First-principles data

1. B2ClBr5 (space group Pm): HSE06+D3 cell volume per atom 34.0 Å³/atom
2. Rb2CuNiCl6 (space group P-3m1), -1% biaxial strain in the (0001) plane: MACE-MPA-0 (machine-learned potential) cell volume per atom 25.9 Å³/atom
3. Al5NAs2Sb2 (space group R3m): r2SCAN cell volume per atom 22.7 Å³/atom
4. L12 lanthanum tristannide: LDA cell volume per atom 25.7 Å³/atom; vs measured: volume = 27.34 Å³/atom (diffraction)
5. FeNi12Ag3 (space group P4/mmm): PET-OMat-S (machine-learned potential) cell volume per atom 12.1 Å³/atom
6. ordered Mg0.5Zn0.25Hg0.25Se (space group Cm), +1% uniaxial strain along [100]: r2SCAN cell volume per atom 26.2 Å³/atom
7. Y2Mn3CoSi4 (space group P-4m2): r2SCAN (remark: doubtful) cell volume per atom 15.6 Å³/atom
8. PdPtB (space group P2/m): PBEsol cell volume per atom 12.6 Å³/atom
9. VW3O8 (space group Pmmm): PBEsol cell volume per atom 10.7 Å³/atom
10. ordered CdS0.25Se0.25Te0.5 (space group Fmm2): Stillinger-Weber (force field) cell volume per atom 29.9 Å³/atom
11. Ba3SnHf2O9 (space group P4/mmm), at 1.5 GPa: CHGNet 0.3.0 (machine-learned potential) cell volume per atom 14.7 Å³/atom
12. C14H22CuN4 (space group P-1), at 1 GPa: rVV10 (remark: doubtful: the cell isn't fully relaxed) cell volume per atom 7.7 Å³/atom; vs measured: C14H22CuN4 (P-1) at ambient pressure: volume = 8.91 Å³/atom (173 K, diffraction)
13. Y2WMoGe2C (space group Cm), -3% uniaxial strain along [001]: PBEsol cell volume per atom 17.4 Å³/atom
14. Ni2CuIn (space group P4/mmm): MACE-MPA-0 (machine-learned potential) cell volume per atom 13.4 Å³/atom
15. LaSeO (space group Cmce): r2SCAN cell volume per atom 21.0 Å³/atom
16. SrGaSiH (space group P3m1), -1.2% biaxial strain in the (10-10) plane: SOGGA cell volume per atom 17.5 Å³/atom; vs measured: unstrained SrGaSiH (P3m1): volume = 19.00 Å³/atom (diffraction)
17. CuCdGe2As4 (space group I-4), -2.4% biaxial strain in the (001) plane: r2SCAN cell volume per atom 22.8 Å³/atom
18. Ca4Sn2S3O5 (space group Pm), -0.5% biaxial strain in the (001) plane: PET-OMat-S+D3(BJ) (machine-learned potential) cell volume per atom 17.2 Å³/atom
19. Ta2FeIr3 (space group Cmmm): r2SCAN cell volume per atom 14.6 Å³/atom
20. Be2Zn3Te5 (space group R3m): PBEsol cell volume per atom 25.6 Å³/atom
21. NdNi4Si (space group Cmmm): PBEsol cell volume per atom 13.4 Å³/atom
22. SiO2 (silicon(IV) oxide) (space group C2/m): MACE-MPA-0+D3(BJ) (machine-learned potential) cell volume per atom 8.3 Å³/atom; vs measured: SiO2 (P3121): volume = 12.58 Å³/atom (diffraction)
23. Nb2TaAl (space group P4/mmm): rSCAN cell volume per atom 17.4 Å³/atom
24. NOCl (Tilden's reagent) (space group Pnma): rVV10 cell volume per atom 17.8 Å³/atom